Formula  Space group  experiment  Method  Remark  Formation energy per atom [eV per atom]
HfAl2PbO6  Imm2, #44  -  LAK  doubtful: it includes the strain energy of another functional's geometry  -2.89
GaBSb2  P-4m2, #115  -  PBEsol  -  0.27
TaSn2S5Se  P3m1  -  PET-OMAD-S (machine-learned potential)  doubtful: it includes the strain energy of another functional's geometry  -0.59
silicon disulfide  Pa-3, #205  SiS2 (Ibam): formation enthalpy = -250 kJ/mol (298 K, thermochemical tables)  PET-MAD-S 1.6 (machine-learned potential)  doubtful: it includes the strain energy of another functional's geometry  -0.22
ZnHgSeTe  Pmm2, #25  -  PBE+D3(BJ)  -  -0.12
rock-salt vanadium carbide  -  formation enthalpy = -100.83 kJ/mol (298 K)  r²SCAN  -  -0.59
low cristobalite (silica)  -  formation enthalpy = -909.5 kJ/mol, or -3.142 eV/atom (α-cristobalite, 298 K)  PBEsol+D3(BJ)  doubtful: it includes the strain energy of another functional's geometry  -2.86
Ni2RuCoGe4  Pm, #6  -  r²SCAN  doubtful: it includes the strain energy of another functional's geometry  -0.22
NaCs2I3  P-3m1, #164  -  PBE  -  -1.58
Al4CuIr  P4/mmm, #123  -  PBE  doubtful: it includes the strain energy of another functional's geometry  -0.33
Zn5Ca  P6/mmm, #191  formation enthalpy = -138.1 kJ/mol (ξ)  WC  -  -0.25
In3AlN4  P3m1  -  WC  doubtful: it includes the strain energy of another functional's geometry  -0.42
Pt8Ge3Si5  Pm, #6  -  PBEsol  doubtful: it includes the strain energy of another functional's geometry  -0.65
SnHf3O8  C2/c, #15  -  SevenNet-l3i5 (machine-learned potential)  -  -2.99
titanium dioxide (anatase)  -  formation enthalpy = -938.7 kJ/mol (anatase, 298.15 K)  r²SCAN  doubtful: it includes the strain energy of another functional's geometry  -3.37
Ta2CuLaO7  I-4m2, #119  -  PBE  -  -2.62